DFT results

In the lab, unstrained La4Se3O4 (Amm2) shows a volume of 21.19 Å³/atom (diffraction).
Task: estimate the LDA result for La4Se3O4 [Amm2] (-1.6% biaxial strain in the (010) plane).
Answer: volume 20 Å^3/atom

Q: What does N12 give for AlPtRh2 [P4/mmm]?
A: The N(E) within ~0.2 eV of EF is 0.782 states/eV per atom and the average electron speed at the Fermi level is 4.347 10⁵ m/s.

Task: estimate the rVV10 result for HfTi4S10 [C2/m] (+1.6% biaxial strain in the (001) plane) (remark: without LO-TO splitting).
Answer: highest-frequency Γ mode without LO–TO splitting 345 1/cm

Task: estimate the GGA-PBEsol result for Zr2HfO [Cmmm].
Answer: formation energy from the elements -1.4 eV atom⁻¹

Q: What does WC give for InScYN3 [P3m1]?
A: The me* is 0.45 mₑ.

Q: What does PET-MAD-S 1.6 (machine-learned potential) give for CdBeSeTe [Pmm2] (+1.5% biaxial strain in the (100) plane)?
A: The volume is 26 Å^3/atom.

Q: What does GGA-PBEsol give for Ti3Mo2Ge3C8 [P3m1]?
A: The compression modulus is 186 GPa.

Experiment gives unstrained CuAu3 (ordered L1_2, Pm-3m) a band gap of 0 eV (metallic, no gap).
Task: estimate the HISS result for CuAu3 [Pm-3m] (+1.2% shear strain between [110] and [001]).
Answer: theoretical band gap Eg 0.0 eV

Q: What does HLE16 give for MgCdHgZnTe4 [Pm]?
A: The theoretical band gap Eg is 1.4 eV.

Task: estimate the GGA-PBEsol result for SnHg2GeP4 [I-4].
Answer: modulus of rigidity (Hill average) 33.96 GPa, E_VRH 87.76 GPa, elastic stiffness coefficient c11 100.8 GPa, elastic stiffness coefficient c12 54.74 GPa, elastic stiffness coefficient c13 56.08 GPa and elastic stiffness coefficient c33 97.66 GPa

Q: What does MS1 give for Hg2Cd3Te5 [I-4m2]?
A: The volume is 35 Å^3/atom.

Q: What does r²SCAN give for BeCd2Se3 [Cc]?
A: The me* is 0.15 mₑ.

Q: What does PET-OMat-S (machine-learned potential) give for YSi [P21/m]?
A: The volume is 22 Å^3/atom.

Task: estimate the HSE result for ScZrTaO6 [P42nm] (-1.2% biaxial strain in the (001) plane) (remark: without LO-TO splitting).
Answer: highest-frequency Γ mode without LO–TO splitting 860 1/cm

Q: What does GW (G0W0 from r2SCAN) give for Zn2ScGa3O8 [R-3m]?
A: The theoretical band gap Eg is 4.7 eV.

Task: estimate the PET-MAD-S 1.6 (machine-learned potential) result for Hf2CTe [R-3m].
Answer: modulus of rigidity (Hill average) 101.8 GPa, E_VRH 245.2 GPa, elastic stiffness coefficient c11 269.6 GPa, elastic stiffness coefficient c12 64.89 GPa, elastic stiffness coefficient c13 68.41 GPa and elastic stiffness coefficient c33 304.1 GPa